Computed values

compound  space group  case  theory  remark  result  experiment
Ca2CoSi2O7  P-421m  Na substituting for Ca, 1 in 8  r2SCAN+rVV10  -  net μ_spin per cell 13 Bohr magnetons; largest local spin magnetic moment μ_spin 2.657 Bohr magnetons  -
Nb₄W₃Mo₄  No. 12  (110)-oriented surface, 8.9 Å slab  r2SCAN+SOC  doubtful: it includes the strain energy of another functional's geometry  surface energy σ 3.06 J/m^2  -
Rb₄AuBr₃  No. 65  neutral gold-on-bromine antisite defect (Au_{Br}) (site 2 of 2), 32-site supercell  HSE06 hybrid DFT  -  theoretical largest spacing between adjacent energy levels near the Fermi level 3.797 eV; theoretical occupied-unoccupied gap 3.797 eV  -
Nb₄O₅  No. 137  antimony atom occupying a niobium lattice site (Sb_{Nb}), 1-in-16 replacement  r2SCAN+rVV10  -  ΔE_sub 4.23 eV  -
2H-SiC  P63mc  Se substituting for Si, 1 in 18  SCAN0  -  theoretical largest spacing between adjacent energy levels near the Fermi level 1.347 eV; theoretical occupied-unoccupied gap 1.244 eV  undoped SiC (P63mc): band gap 3.33 eV (optical)
NiAl₆  No. 148  (112̄0)-oriented surface, 11.0 Å slab  GGA-PBEsol  -  vacuum work function 4.01 eV  -
PtAu₃  -  film, in (110) orientation,, approximately 8 Å thick, {100} in cubic notation, with silver replacing the outermost gold  r2SCAN meta-GGA  -  electronic density of states near the Fermi level (within about 0.2 eV) 0.375 states/eV per atom  -
MgZn₅S₂Se₄  No. 8  neutral magnesium-on-zinc antisite defect (Mg_{Zn}) (site 5 of 5), 24-site supercell  vdW-DF2  -  theoretical largest spacing between adjacent energy levels near the Fermi level 1.780 eV; theoretical occupied-unoccupied gap 1.780 eV  -
D022 niobium trialuminide  -  hafnium atom occupying an aluminum lattice site (Hf_{Al}) (site 1 of 2), 1-in-27 replacement  r2SCAN+D3(BJ)-ATM+SOC  -  ΔE_sub 0.94 eV  -
Pb₂RuBiO₆  No. 14  -  SevenNet-l3i5 (machine-learned potential)  not the ground state  formation energy from the elements -1.05 eV atom⁻¹  -
titanium dioxide-II  -  silver atom occupying a titanium lattice site (Ag_{Ti}), 1-in-8 replacement  r2SCAN+rVV10  -  theoretical largest spacing between adjacent energy levels near the Fermi level 1.600 eV; theoretical occupied-unoccupied gap 0.075 eV  TiO2 (Pbcn): band gap 3.18 eV (powder, nanostructure, valence-loss EELS and UV-VIS diffuse reflectance)
Ag3In  I4/mmm  (100) surface, 8.3 Å film  HSE06 hybrid DFT  doubtful: it includes the strain energy of another functional's geometry  surface energy σ 0.83 J/m^2  -